Compound, Space group, Theory, Remark, Result, experiment
Ni2PtMn, P4/mmm, r2SCAN, -, density 12.15 g/cm³; mean distance to the nearest neighbour 2.608 Å; lattice constant a 3.689 Å; lattice constant c 3.688 Å; mean distance from the Mn site to its 12 nearest neighbours 2.608 Å, -
RuTiAs, P-62m, r2SCAN, -, density 8.316 g/cm³; mean distance to the nearest neighbour 2.529 Å; lattice constant a 6.407 Å; lattice constant c 3.772 Å; mean distance from the Ru site to its 4 nearest neighbours 2.461 Å, -
LiBS2, I-42d, r2SCAN, -, density 2.302 g/cm³; mean distance to the nearest neighbour 2.059 Å; lattice constant a 5.365 Å; lattice constant c 8.207 Å; mean distance from the Li site to its 4 nearest neighbours 2.417 Å, -
CaAl2GaSi, I4mm, PBEsol, -, density 3.345 g/cm³; mean distance to the nearest neighbour 2.649 Å; lattice constant a 4.199 Å; lattice constant c 10.80 Å; mean distance from the Ca site to its 16 nearest neighbours 3.317 Å, -
kesterite-type SnCdCu2S4, -, PBEsol, -, density 4.880 g/cm³; mean distance to the nearest neighbour 2.326 Å; lattice constant a 5.475 Å; lattice constant c 11.04 Å; mean distance from the Cd site to its 4 nearest neighbours 2.517 Å, "SnCdCu2S4 (stannite, I-42m): density = 4.778 g/cm³ (300 K, X-ray)"
ThCdK2TeS3, Pm, r2SCAN, -, density 4.523 g/cm³; mean distance to the nearest neighbour 2.891 Å; lattice constant a 7.615 Å; lattice constant b 4.193 Å; lattice constant c 7.943 Å; β of the conventional cell 110.7 °, -
Li4MgN2, R-3m, r2SCAN, -, density 1.766 g/cm³; mean distance to the nearest neighbour 2.026 Å; lattice constant a 3.613 Å; lattice constant c 19.99 Å; mean distance from the Mg site to its 2 nearest neighbours 1.964 Å, -
defect stannite In2ZnSe4, -, PBEsol, -, density 5.468 g/cm³; mean distance to the nearest neighbour 2.500 Å; lattice constant a 5.738 Å; lattice constant c 11.27 Å; mean distance from the In site to its 4 nearest neighbours 2.600 Å, "a = 5.71, c = 11.449 Å (defect zincblende, MgIn2Te4 type); In2ZnSe4 (defect chalcopyrite, I-4): density = 5.44 g/cm³"
Mo2C, P-3m1, r2SCAN, -, density 9.039 g/cm³; mean distance to the nearest neighbour 2.112 Å; lattice constant a 3.053 Å; lattice constant c 4.641 Å; mean distance from the Mo site to its 3 nearest neighbours 2.112 Å, "density = 9.06 g/cm³ (Mo2C type, hexagonal, x-ray), a = 3.002, c = 4.729 Å (Mo2C type, pseudohexagonal)"
Ga4Al2N3As3, P-4m2, r2SCAN, -, density 5.134 g/cm³; mean distance to the nearest neighbour 2.116 Å; lattice constant a 3.581 Å; lattice constant c 15.12 Å; mean distance from the N site to its 4 nearest neighbours 2.041 Å, -
MnCd3Se4, R3m, HSE06, not the ground state, density 5.196 g/cm³; mean distance to the nearest neighbour 2.624 Å; lattice constant a 4.314 Å; lattice constant c 42.13 Å; mean distance from the Mn site to its 4 nearest neighbours 2.594 Å, -
Au2CeSi2, I4/mmm, PBEsol, -, density 10.64 g/cm³; mean distance to the nearest neighbour 2.584 Å; lattice constant a 4.262 Å; lattice constant c 10.14 Å; mean distance from the Ce site to its 16 nearest neighbours 3.269 Å, "a = 4.326, c = 10.24 Å (diffraction)"
Al4In2N3P3, Cm, HSE06, -, density 3.972 g/cm³; mean distance to the nearest neighbour 2.059 Å; lattice constant a 18.82 Å; lattice constant b 3.621 Å; lattice constant c 5.797 Å; β of the conventional cell 90.59 °, -
ordered Ba0.5Ca0.5PAs, P-1, PBEsol, -, density 4.519 g/cm³; mean distance to the nearest neighbour 2.586 Å; lattice constant a 6.019 Å; lattice constant b 6.065 Å; lattice constant c 8.918 Å; mean distance from Ba to its 12 nearest neighbours 3.342 Å, -
SnSi7, Pmm2, r2SCAN, -, density 3.021 g/cm³; mean distance to the nearest neighbour 2.381 Å; lattice constant a 3.937 Å; lattice constant b 7.885 Å; lattice constant c 5.582 Å; mean distance from the Sn site to its 4 nearest neighbours 2.553 Å, -
Ru4Al3Sn, Im-3m, r2SCAN, -, density 8.889 g/cm³; mean distance to the nearest neighbour 2.636 Å; lattice constant a 6.088 Å; mean distance from Al to its 8 nearest neighbours 2.636 Å; mean distance from Sn to its 8 nearest neighbours 2.636 Å, -